Fe$_2$PtPd in I4/mmm was studied in EAM (force field) (remark: without LO-TO splitting), where its maximum zone-center phonon frequency (no LO-TO splitting) equals 247 cm^-1. Within DFT-PBEsol, 2H-gallium(III) arsenide (under uniaxial strain of -2.4% in the [1-100] direction, other dimensions fixed) (remark: without LO-TO splitting) is found to have a maximum zone-center phonon frequency (no LO-TO splitting) of 278 cm^-1. In the lab, GaAs (P63mc) shows a highest zone-centre phonon of 267 cm⁻¹ (nanostructure, Raman scattering at room temperature). Sr$_2$RuPbO$_6$ in I4/m was studied in MACE-MPA-0 (machine-learned potential) (remark: without LO-TO splitting), where its maximum zone-center phonon frequency (no LO-TO splitting) equals 470 cm^-1. GaAlSeS in P3m1 (biaxial ε$_∥$ = -1.2%, (0001) plane) was studied in PBE+D3(BJ) (remark: without LO-TO splitting), where its maximum zone-center phonon frequency (no LO-TO splitting) equals 481 cm^-1. Within PET-MAD-S 1.6+D3(BJ) (machine-learned potential), Y$_6$InAlN$_8$ in C2/m (remark: without LO-TO splitting) is found to have a maximum zone-center phonon frequency (no LO-TO splitting) of 633 cm^-1. Within PET-OMAD-S (machine-learned potential), Hf3NbN4 in R-3m (remark: without LO-TO splitting) is found to have a maximum zone-center phonon frequency (no LO-TO splitting) of 569 cm^-1. Within PET-OMat-S (machine-learned potential), iron palladium (FePd) in R-3m (remark: without LO-TO splitting) is found to have a maximum zone-center phonon frequency (no LO-TO splitting) of 237 cm^-1. Mg$_2$Cd$_2$Se$_3$Te in P3m1 was studied in DFT-PBE (remark: without LO-TO splitting), where its maximum zone-center phonon frequency (no LO-TO splitting) equals 297 cm^-1.